DFT results

In the lab, ZnTe (F-43m) shows a volume of 28.08 Å³/atom (diffraction). PW91 gives zincblende zinc telluride a V/N of 30.2 A^3/atom.
HSE06@PBE predicts that a two-dimensional structure of indium(II) sulfide has an electron affinity χ of 4.16 eV.
DFT (PBEsol) gives monoclinic IrCoNi₂Si₄ [Pm, no. 6] (lattice parameters set to IrPtNi₂Si₄ values) a mean density of states in a window of roughly ±0.2 eV centred on E_F of 0.358 states/eV per atom.
MACE-MPA-0 (machine-learned potential) predicts that tetragonal HfGeN₂ [P4/mmm, no. 123] has a G_VRH of 51.61 GPa, a VRH Young's modulus of 140.1 GPa, a single-crystal elastic constant C11 of 326.9 GPa, a single-crystal elastic constant C12 of 91.59 GPa, a single-crystal elastic constant C13 of 96.47 GPa and a single-crystal elastic constant C33 of 255.9 GPa.
DFT (PBE) gives rhombohedral AuLi₅Cl₆ [R3, no. 146] (+1.2% strain applied along the [0001] axis) an elastic strain energy of 0.169 meV/atom and a tension-positive uniaxial stress of 0.293 GPa.
In experiments on Rb2WCl6 (Fm-3m), the volume is 27.42 Å³/atom (293 K, diffraction). r2SCAN meta-GGA predicts that Rb2WCl6 [Fm-3m] has a V/N of 27.4 A^3/atom.
PET-MAD-S 1.6 (machine-learned potential) predicts that In4NPAs2 [P-42m] (at 0.5 GPa) has a V/N of 23.8 A^3/atom.
SevenNet-l3i5 (machine-learned potential) predicts that rhombohedral Ru₂Co₂Ni [R3m, no. 160] has a V/N of 12.4 A^3/atom.
HSE06 hybrid DFT predicts that trigonal HfZrCrN₃ [P3m1, no. 156] has a net spin moment of 0.00 μ_B/atom.
As measured, Ba2In2O5 (Ima2) has an optical gap of 2.94 eV (at an unstated temperature, by diffuse reflectance spectroscopy, on a polycrystal). HSE06@PBE predicts that orthorhombic barium indium oxide [Ima2, no. 46] (-1% strain applied along the [100] axis) has a calculated electronic band gap of 2.33 eV.
vdW-DF-cx gives WVSeTe3 [P3m1] (on the lattice of WMoSeTe3) a net spin moment of 0.14 μ_B/atom.
In the lab, ZrTiO4 (alloy, Pbcn) shows a band gap of 3.65 eV (diffuse reflectance at room temperature). DFT-LDA gives ZrTiO4 [Cmmm] a calculated electronic band gap of 2.08 eV.
Experiment gives Ge (Fd-3m) a density of 5.3 g/cm³. DFT (PBEsol) gives R8 germanium a lattice constant a of 9.865 Å, a length of lattice vector c of 5.859 Å, a mass density of 5.862 g/cm^3 and a mean nearest-neighbour distance of 2.485 Å.
PW91 predicts that a sheet of Sn4S5Se3 (remark: doubtful) has an electron affinity χ of 5.22 eV.
r2SCAN meta-GGA gives trigonal Hf₃TaSe₇Te [P3m1, no. 156] a mean density of states in a window of roughly ±0.4 eV centred on E_F of 0.255 states/eV per atom.
As measured, CdCl2 (R-3m) has a volume of 24.94 Å³/atom (diffraction). PBE+D3(BJ) predicts that cubic cadmium dichloride [Fm3̄m, no. 225] has a V/N of 23.0 A^3/atom.
GW (G0W0@PBE) predicts that monoclinic ZrPdS₄ [P2/m, no. 10] has a calculated electronic band gap of 0.70 eV.
PW91 gives cubic RhIrAl₂ [Fm3̄m, no. 225] a mean density of states in a window of roughly ±0.2 eV centred on E_F of 0.328 states/eV per atom and a mean magnitude of the group velocity on the Fermi surface of 4.405 10⁵ m/s.
DFT-LDA predicts that hexagonal KMnCO₃F [P6̄m2, no. 187] (remark: not the ground state) has an average electron effective mass of 2.53 m_e.
PET-OMat-S (machine-learned potential) gives Cu2O [Pn-3m] (+1.5% biaxial strain in the (001) plane) an elastic strain energy of -0.419 meV/atom and a direction-averaged in-plane stress σ_ip (positive for tension) of -0.229 GPa.
WC gives monoclinic HgZn₄S₃Se₂ [Cm, no. 8] ((0001) in-plane biaxial strain of +2%) a V/N of 22.5 A^3/atom.
r2SCAN+rVV10 gives trigonal WNbS₂Te₂ [P3m1, no. 156] a Fermi-level density of states of 0.733 states/eV per atom.
DFT-LDA gives orthorhombic Ag₅NiSn₂ [Pmm2, no. 25] (at 3 GPa) a lattice constant a of 4.560 Å, a lattice parameter b of 5.636 Å, a length of lattice vector c of 5.057 Å, a mass density of 10.68 g/cm^3, a mean nearest-neighbour distance of 2.749 Å and a minimum distance from Sn to its nearest neighbors of 2.679 Å.
DFT-LDA predicts that hexagonal InGa₂N₃ [P6₃mc, no. 186] has an enthalpy of formation of -0.54 eV per atom.